First-principles data

MoBe22 in Fd-3m, #227
functional: r²SCAN
calculated bandgap: 0.00 eV
expt.: band gap 0 eV (cubic, like Be22Re, a metal, no gap)

KBaNbO4 in P-3m1, #164, without spin polarization
functional: r²SCAN
crystallographic density Dx: 4.08 g cm⁻³
cohesive energy Ec: 5.78 eV per atom

Tl3MnBr5 in P6_3/mcm, #193
functional: r2SCAN+U+rVV10
net magnetic moment μ: 0.00 μ_B/atom

Na5AuSb2 in R-3m, #166
functional: r²SCAN
net magnetic moment μ: 0.00 μ_B/atom

RbKS in Pnma, #62
functional: r²SCAN
crystallographic density Dx: 2.67 g cm⁻³
E_hull (compound itself excluded from the hull): -8 meV atom⁻¹
cohesive energy Ec: 2.76 eV per atom

Na4AgTeO6 in C2/m, #12
functional: r²SCAN
net magnetic moment μ: 0.00 μ_B/atom

LaYNiMnO6 in Pc
functional: r²SCAN
calculated direct band gap: 2.06 eV

CeNiGa2 in Cmmm, #65
functional: r²SCAN
net magnetic moment μ: 0.00 μ_B/atom

YAg3 in I4/mmm
functional: r²SCAN
atomic volume: 20.1 Å^3/atom

Hf3RhPt3 in R-3, #148
functional: r²SCAN
formation enthalpy: -1.13 eV per atom

RbNiCl3 in Pm-3m, #221
functional: GGA-PBE
atomic volume: 23.1 Å^3/atom
expt.: RbNiCl3 (P63/mmc): volume 24.74 Å³/atom (diffraction)

CaHfO2(OH)2 in P2_1/c, #14
functional: r2SCAN+rVV10
atomic volume: 10.4 Å^3/atom

Li4Zn3O5 in I-4m2, #119
functional: GGA-PBE
atomic volume: 10.3 Å^3/atom

V3NiB3 in Cmcm, #63
functional: r²SCAN
E_hull (compound itself excluded from the hull): 21 meV atom⁻¹
cohesive energy Ec: 6.09 eV per atom
DOS(EF): 0.41 per eV per atom

BaPdF4 in Cmc2_1, #36
functional: r2SCAN+rVV10
atomic volume: 15.9 Å^3/atom

TlInF4 in P4/mmm, #123
functional: r²SCAN
atomic volume: 19.0 Å^3/atom

GdNiCuZnGa2 in Cmcm
functional: r2SCAN+rVV10
shear modulus μ: 38 GPa
elastic modulus (E): 102 GPa

CoMnO3 in Cmmm
functional: r2SCAN+U
formation enthalpy: -1.54 eV per atom

Ba3ZnMn2O6 in C2, #5
functional: HSE
calculated direct band gap: 3.06 eV
crystallographic density Dx: 5.47 g cm⁻³

Cs2BiAlO4 in Pmn2_1, #31
functional: r²SCAN
formation enthalpy: -2.00 eV per atom

MoO3 in Cmcm
functional: r2SCAN+rVV10
net magnetic moment μ: 0.00 μ_B/atom

NbPtAl in Pnma, #62
functional: r²SCAN
formation enthalpy: -0.76 eV per atom

Li5Mn4N6 in Cm, #8
functional: r²SCAN
atomic volume: 8.7 Å^3/atom

LiMgAlF6 in P321, #150
functional: HSE
calculated direct band gap: 10.38 eV